Simulation summary

crystal; symmetry; case; functional; remark; result; lab value
skippenite (Bi2Se2Te); R-3m; sheet, 3 layers; DFT-r2SCAN; -; calculated minimum direct band gap 0.910 eV; bulk Bi2Se2Te (alloy, R-3m): band gap = 0.25 eV (ARPES at 10-80 K)
orthorhombic GeAsSe; Pnna; nanosheet, 1 layer; r2SCAN+D3(BJ); -; ionization potential (IP) 5.92 eV; -
Ga3Al2BAsSb5; P1; neutral B interstitial, 24-atom cell, from the pure elements; DFT-PBE; doubtful: it includes the strain energy of another functional's geometry; formation energy 2.59 eV; -
Co3Cu2; Immm; -; DFT (LDA); -; "density of electronic states g(E) within roughly 0.2 eV on either side of the Fermi level 1.067 states/eV per atom; spin polarization near EF -65.39 %; maximum spin magnetic moment on a single atom 1.456 μ_B"; -